First-principles data

When Mg4Hf4Cu3AgCd4 [P-43m] is calculated with PBEsol (remark: doubtful), the density of states within about 0.4 eV of the Fermi level is 0.388 states/eV per atom.
When Co₂BC₃ [Fmmm, orthorhombic] is calculated with HSE12s (remark: doubtful: it relaxed to a cell whose proportions differ from the given one's by over 8%), the density of states within about 0.4 eV of the Fermi level is 0.130 states/eV per atom, the spin polarisation near the Fermi level is -25.40 % and the largest spin moment on one atom is 2.148 μB.
We ran TM on U₃ReO₁₂ [Im3̄m, cubic] (+2.25% (110) biaxial strain) (remark: doubtful) and found that its density of states within about 0.4 eV of the Fermi level is 0.744 states/eV per atom and its spin polarisation near the Fermi level is 23.74 %.
When SiCoGe [Pnma] (-2% uniaxial strain along [010]) is calculated with N12, the density of states within about 0.4 eV of the Fermi level is 0.553 states/eV per atom, the energy relative to the unstrained cell is 2.030 meV/atom and the uniaxial stress, positive in tension is -1.877 GPa.
We ran PBEsol on Ag2CdSiTe4 [Ama2] (remark: doubtful: it relaxed to a cell whose proportions differ from the given one's by over 8%) and found that its density of states within about 0.4 eV of the Fermi level is 0.352 states/eV per atom and its energy relative to the I-42m order is 85.10 meV/atom.
We ran AM05 on PdAg₂Cu₃Sn₆ [P3m1, trigonal] and found that its density of states within about 0.4 eV of the Fermi level is 0.356 states/eV per atom.
We ran vdW-DF-C09 on HfZr₃P₄ [P6̄m2, hexagonal] and found that its density of states within about 0.4 eV of the Fermi level is 0.305 states/eV per atom.
We ran mBEEF on AuCuBr6 [P-3] and found that its density of states within about 0.4 eV of the Fermi level is 0.702 states/eV per atom.
We ran r²SCAN on Ru₂PO₅ [I4₁/amd, tetragonal] (cell parameters taken from Fe₂PO₅) and found that its density of states within about 0.4 eV of the Fermi level is 0.165 states/eV per atom.
We ran HISS on Sb₂CrO₂S₃ [I4/mmm, tetragonal] (AFM stacking of FM (101) layers) and found that its density of states within about 0.4 eV of the Fermi level is 0.282 states/eV per atom and its largest spin moment on one atom is 2.915 μB.
When CrWN₂ [Cm, monoclinic] (-1.5% (001) biaxial strain) is calculated with TM, the density of states within about 0.4 eV of the Fermi level is 0.423 states/eV per atom and the largest spin moment on one atom is 2.272 μB.
When KCoF₃ [P4/mmm, tetragonal] is calculated with optB86b-vdW, the density of states within about 0.4 eV of the Fermi level is 0.706 states/eV per atom and the largest spin moment on one atom is 2.640 μB. In experiments on it, the ordered moment is 3.33 μB (powder, for Co, neutron diffraction).
When SrPr₂Sc₂O₇ [I4/mmm, tetragonal] is calculated with PBEsol, the density of states within about 0.4 eV of the Fermi level is 0.938 states/eV per atom, the spin polarisation near the Fermi level is 99.93 % and the largest spin moment on one atom is 1.887 μB.
We ran HSE06 on RuPtNi₄Si₆ [Pmm2, orthorhombic] and found that its density of states within about 0.4 eV of the Fermi level is 0.159 states/eV per atom.
When Ta3FeCo7Sn [R3m] (at 12 GPa) is calculated with optB88-vdW+SOC, the density of states within about 0.4 eV of the Fermi level is 1.260 states/eV per atom, the largest spin moment on one atom is 1.165 μB and the largest orbital moment on one atom, in size is 0.095 μB.
When MnPd₄ [P1̄, triclinic] (+1% uniaxial strain parallel to [010]) is calculated with LDA, the density of states within about 0.4 eV of the Fermi level is 1.125 states/eV per atom and the largest spin moment on one atom is 3.817 μB.
We ran BLYP on Ga₃N₂Sb [R3, rhombohedral] and found that its density of states within about 0.4 eV of the Fermi level is 0.086 states/eV per atom.
When Hf₃Si [I4̄, tetragonal] is calculated with r²SCAN, the density of states within about 0.4 eV of the Fermi level is 0.806 states/eV per atom.
When Cu₂SnSiBr₁₂ [P1̄, triclinic] is calculated with LDA+U, the density of states within about 0.4 eV of the Fermi level is 0.411 states/eV per atom.
We ran HSEsol+SOC on La₈Sb₃As₂S₃ [C2/m, monoclinic] (+0.5% uniaxial strain parallel to [001]) and found that its density of states within about 0.4 eV of the Fermi level is 0.306 states/eV per atom.
When Sc₃GeN₂ [P6₃/mmc, hexagonal] is calculated with AM05, the density of states within about 0.4 eV of the Fermi level is 0.207 states/eV per atom.
When NbGe₇C₈ [P3m1, trigonal] is calculated with revTPSS (remark: doubtful: the average over energy may be far from the value at the Fermi level itself, and can even change the other way), the density of states within about 0.4 eV of the Fermi level is 0.125 states/eV per atom.
When NbMoSe₄ [P3̄m1, trigonal] (+1.5% uniaxial strain parallel to [112̄0]) is calculated with HSE06+D3(BJ), the density of states within about 0.4 eV of the Fermi level is 0.301 states/eV per atom.
We ran optB88-vdW on MoCu [Pnma, orthorhombic] and found that its density of states within about 0.4 eV of the Fermi level is 0.684 states/eV per atom.